With HSE06, we obtain for Ba₂YGaTe₅ (#36) a theoretical least direct gap of 1.08 eV. Measurements on it find a band gap of 1.08 eV (powder, diffuse reflectance).

Calculations on Cu₂CdSnS₄ (#31) with HSE06 yield a theoretical least direct gap of 1.14 eV and a theoretical band gap with spin-orbit coupling of 1.13 eV. When Cu2CdSnS4 (I-42m) is measured, the band gap is 1.41 eV. When Cu2CdSnS4 (tetragonal, I-42m) is measured, the band gap is 1.4 eV.

With HSE06, we obtain for CdHCl₃ (#4) a theoretical least direct gap of 5.26 eV.

Calculations on SrMg₂Bi₂ (#164) with r2SCANh yield a theoretical least direct gap of 1.45 eV, a theoretical band gap with spin-orbit coupling of 0.84 eV, a density of 5.75 g/cm³ and an energy above competing phases of -112 meV/atom.

With HSE06, we obtain for alumotantite (AlTaO₄) a theoretical least direct gap of 5.03 eV and a theoretical band gap with spin-orbit coupling of 4.98 eV.

With HSE06, we obtain for Cu₂MgGeTe₄ (#121) a theoretical least direct gap of 0.95 eV and a theoretical band gap with spin-orbit coupling of 0.67 eV.

Calculations on Cs3PrSb2O6 (P-3m1) with HSE06 (remark: 4f levels left out) yield a theoretical least direct gap of 3.96 eV and a theoretical band gap with spin-orbit coupling of 3.90 eV.

With HSE06, we obtain for Cd5Te4S (R3m) a theoretical least direct gap of 1.13 eV.